Computed values

| formula | symmetry | case | method | remark | result | experimental value |
|---|---|---|---|---|---|---|
| In2BP2As | I-4m2 | - | hybrid DFT (HSE06) | - | computed band-gap energy 0.71 eV | - |
| Ga$_2$InSe$_2$Te | P3m1, No. 156 | - | PET-OMAD-S+D3(BJ) (machine-learned potential) | - | formation energy from the elements -0.38 eV atom⁻¹ | - |
| Al$_3$Ti$_2$W | Amm2, No. 38 | - | DFT-PBEsol | - | atomic volume 15.4 Å³/atom | - |
| TaWS2Te2 | P3m1 | - | rev-vdW-DF2 | - | formation energy from the elements -0.54 eV atom⁻¹ | - |
| Ti13Fe3 | Amm2 | - | DFT-PBEsol | doubtful: the cells may differ in a second way, such as a distortion that only some of them made, so their differences needn't come from the stated change | density of states within about 0.4 eV of the Fermi energy 1.199 states/eV per atom | - |
| Sr4Ir4Ga2SiGe | I4mm | - | DFT-PBEsol | - | atomic volume 22.5 Å³/atom | - |
| Ta$_3$Ti$_2$W$_3$ | Immm, No. 71 | +1.6% uniaxial strain along [001], other dimensions held | HISS | - | computed band-gap energy 0.00 eV | - |
| CdI2-type titanium ditelluride | - | +0.5% uniaxial strain along [11-20] | rVV10 | - | atomic volume 28.0 Å³/atom | unstrained TiTe2 (P-3m1): volume 26.76 Å³/atom (diffraction) |